SnZrF6 [Fm-3m, cubic]
functional: HSE06+BSE
binding energy of the lowest zero-momentum exciton: 0.998 eV
photon energy of the first optically allowed exciton resonance: 4.673 eV
n_BSE(589 nm): 1.685

ScAsO3 [R3m, rhombohedral]
functional: TM
V/N: 14.5 Å^3/atom

BaAgAl2Si [Imm2]
functional: r2SCAN
density: 4.860 g/cc
mean nearest-neighbor separation: 2.781 Å
unit cell dimension a: 4.363 Å
cell length b: 4.600 Å
c: 11.14 Å
avg. NN distance at the Ag site (4 neighbors): 2.687 Å

LiYF4 [P4/mmm]
functional: LDA
m_h* (harmonic average over directions): 2.248 m₀

MgGa2GeN4 [I-42m, tetragonal], uniaxial [001] strain of -1%
functional: r2SCAN
remark: without LO-TO splitting
highest optical phonon frequency at Γ: 730 1/cm

SrAlSi [Cmcm, orthorhombic]
functional: HISS
near-Fermi-level density of states (DOS, window half-width ≈ 0.2 eV): 0.354 states/eV per atom

ZnTiN2 [I-42d, tetragonal], +4.5% isotropic strain within the (001) plane
functional: PBEsol
ΔE vs. the undeformed cell: 21.29 meV atom⁻¹
direction-averaged in-plane stress σ_ip (positive for tension): 6.379 GPa

RbKLiP [P63mc, hexagonal]
functional: PET-OMat-S (machine-learned potential)
incompressibility: 10 GPa

YSc2Au3 [P4/mmm]
functional: rev-vdW-DF2
near-Fermi-level density of states (DOS, window half-width ≈ 0.2 eV): 0.736 states/eV per atom

Sr2PtP [Amm2, orthorhombic]
functional: BEEF-vdW
near-Fermi-level density of states (DOS, window half-width ≈ 0.2 eV): 0.692 states/eV per atom
mean Fermi velocity ⟨v_F⟩: 2.660 10⁵ m/s

alpha-cristobalite SiO2 [P41212, tetragonal], -1% isotropic strain within the (110) plane
functional: PET-MAD-S 1.6 (machine-learned potential)
V/N: 14.1 Å^3/atom
experiment: unstrained SiO2 (P41212): volume = 14.40 Å³/atom (338 K, diffraction)

HfFe2Pd9 [P-3m1, trigonal]
functional: rSCAN
remark: not the ground state
theoretical band gap: 0.00 eV

V2CuAl [P4/mmm]
functional: HISS
C13: 128.6 GPa
C33: 271.5 GPa
C44: 112.0 GPa
Poisson's ratio ν_H in the Hill approximation: 0.367

rutile HfO2 [P42/mnm, tetragonal], +2% (001) biaxial strain, out-of-plane dimension fixed
functional: PET-OMat-S (machine-learned potential)
ΔE vs. the undeformed cell: 13.43 meV atom⁻¹
direction-averaged in-plane stress σ_ip (positive for tension): 8.052 GPa

NbRuSi [P4/nmm, tetragonal], fixed NbCoSi cell
functional: PBEsol
near-Fermi-level density of states (DOS, window half-width ≈ 0.2 eV): 0.674 states/eV per atom
ħω_p (directional average): 4.666 eV
in-plane Drude plasma frequency: 5.328 eV
Drude plasma energy ħω_p along the c axis: 2.920 eV
ρ_0λ averaged over transport directions: 9.829 10⁻¹⁶ Ω m²
product of resistivity and electron mean free path in the ab plane: 7.994 10⁻¹⁶ Ω m²

BeZn2STe2 [P63mc, hexagonal]
functional: PBEsol
V/N: 23.0 Å^3/atom

CaHfSb [P4/nmm]
functional: r2SCAN
c-axis resistivity–mean free path product: 489.9 10⁻¹⁶ Ω m²

CaCd2Sb2 [P-3m1, trigonal]
functional: PBEsol
density: 6.047 g/cc
mean nearest-neighbor separation: 2.931 Å
unit cell dimension a: 4.638 Å
c: 7.495 Å
avg. NN distance at the Cd site (4 neighbors): 2.887 Å
experiment: a = 4.649, c = 7.597 Å (diffraction)

SrNiSi3 [Fmm2, orthorhombic]
functional: optB86b-vdW
near-Fermi-level density of states (DOS, window half-width ≈ 0.4 eV): 0.315 states/eV per atom

ZnRu2B2 [P4/mbm, tetragonal]
functional: LDA
near-Fermi-level density of states (DOS, window half-width ≈ 0.2 eV): 0.392 states/eV per atom

AgBi3S6 [P-1, triclinic], uniaxial [010] strain of -1.6%
functional: PBEsol
V/N: 23.9 Å^3/atom

Ti3WNi2 [P4/mmm, tetragonal]
functional: HSE06
remark: doubtful: it includes the strain energy of another functional's geometry
ΔH_f: -0.18 eV/atom

Ba2RuRhSi2 [P-4m2, tetragonal]
functional: HSE06
remark: doubtful: it relaxed to a cell whose proportions differ from the given one's by over 8%
theoretical band gap: 0.00 eV

Hf3Te2 [I4/mmm, tetragonal], uniaxial [100] strain of +3%
functional: rVV10
remark: without LO-TO splitting
highest optical phonon frequency at Γ: 165 1/cm